DFT results

Compound  Space group  System  Theory  Remark  Result  experimental value
anti-Ruddlesden-Popper Ba4Bi2O  -  -  r2SCAN+rVV10  -  volume 36.9 Å³ per atom  -
MgScAlO4  R3m  -  HSE  -  calculated bandgap energy 6.11 eV  -
Au7Hg  Fm-3m  (110) surface plane  GGA-PBEsol  -  specific surface energy 0.99 J/m2  -
Li2Mg3Si2  R3m  -  r²SCAN  -  volume 18.3 Å³ per atom  -
Fe3Ge2In  P6/mmm  -  r²SCAN  -  elastic shear modulus 68 GPa; modulus of elasticity in tension 170 GPa  -
Sb31Si16SnZn16  C2  -  HSEsol  -  magnetic moment 0.00 μB per atom  -
LiZnBO3  Cc  -  the study of doping limits (r2SCAN, against HSE06's band edges)  -  n-type doping limit below the CBM 1.52 eV; p-type pinning level E_pin − E_VBM 1.80 eV  -
alpha-CrO4Sr2  -  -  r²SCAN  -  elastic shear modulus 84 GPa; modulus of elasticity in tension 212 GPa  -
NiCuSnSb  Pmma  -  r²SCAN  -  elastic shear modulus 46 GPa; modulus of elasticity in tension 119 GPa  -
KMn5(SeO3)6  C2/c  -  r2SCAN+U  -  formation energy per atom -1.46 eV per atom  -
Al2CS  I-42d  Al-site Na (Na_{Al})  the study of a defect (r2SCAN, along one configuration coordinate)  -  defect emission linewidth (FWHM) at room temperature 0.34 eV; HR factor of the defect 4.9  -
AlN8Zr7  Fm-3m  -  r²SCAN  -  elastic shear modulus 150 GPa; modulus of elasticity in tension 379 GPa  -
FeAl (iron monoaluminide)  P4/mmm  (101) surface plane  RPBE  on (101), next to Fe  RPBE dissociative adsorption energy of H2 (adjacent fragments) -0.75 eV  -
Cu2CdGeTe3Se  Cm  (001) surface  r2SCAN+rVV10  may be polar  specific surface energy 0.90 J/m2  -
Bi3InS6  P21/m  -  DD-RSH-CAM with spin-orbit coupling  -  calculated bandgap energy 1.47 eV  -
Sc2Ge2O7 (scandium digermanate)  P21/m  -  r2SCAN+rVV10  -  volume 11.8 Å³ per atom  -
AgK2P  Cmcm  -  r2SCAN+rVV10  -  volume 27.4 Å³ per atom  volume = 28.14 Å³/atom (diffraction)
LiInS2  Pna21  -  the study of doping limits (r2SCAN, against HSE06's band edges)  -  n-type doping limit below the CBM -0.04 eV  -
InS4Sb  P2/m  -  DD-RSH-CAM with spin-orbit coupling  -  calculated excess of the smallest direct bandgap over the fundamental bandgap at the DD-RSH-CAM level 0.35 eV  -
Be15S16Ti  I-43m  -  r²SCAN  the magnetic order is undecided  magnetic moment 0.06 μB per atom  -
B3O6Sc  Ibam  -  r²SCAN  -  volume 8.9 Å³ per atom  -
Hg3BeTe4  P-43m  -  r2SCAN+rVV10  -  volumetric mass density 7.46 g cm⁻³; ΔE vs. competing phases 28 meV/atom; E_coh 2.22 eV per atom  -
S3Sr2Zn  Pnma  S-site As (As_{S})  the study of a defect (r2SCAN, against HSE06's band edges)  -  formation energy of the defect with the Fermi level at mid-gap, under growth conditions that favour it 0.88 eV  -
Co8Fe  I4/mmm  (301) surface plane  r²SCAN  -  r²SCAN adsorption energy of O -0.564 eV  -
Cu2SnSeS2  Cmc21  -  HSE  -  calculated bandgap energy 0.59 eV  -
AsSeZr  Immm  -  r²SCAN  -  volume 20.7 Å³ per atom  -
PRhS  P213  (110) surface plane  r²SCAN  -  specific surface energy 1.82 J/m2  -
Al2GaP3  Cc  -  r2SCAN+rVV10  -  magnetic moment 0.00 μB per atom  -
BaTeO3 (barium tellurite)  P21/m  (11-1) surface plane  r²SCAN  -  specific surface energy 0.30 J/m2  -
Nb6OsPd  Pm-3  (221) surface plane  r²SCAN  -  specific surface energy 2.73 J/m2  -
rutile tin(IV) oxide  P42/mnm  -  HSE  -  calculated minimum direct band gap 2.92 eV; calculated SOC-corrected band gap 2.92 eV  band gap = 3.62 eV (300 K), band gap = 3.6 eV (tetragonal)
Mg6Sn2Ge  P-3m1  -  r²SCAN  -  elastic shear modulus 39 GPa; modulus of elasticity in tension 93 GPa  -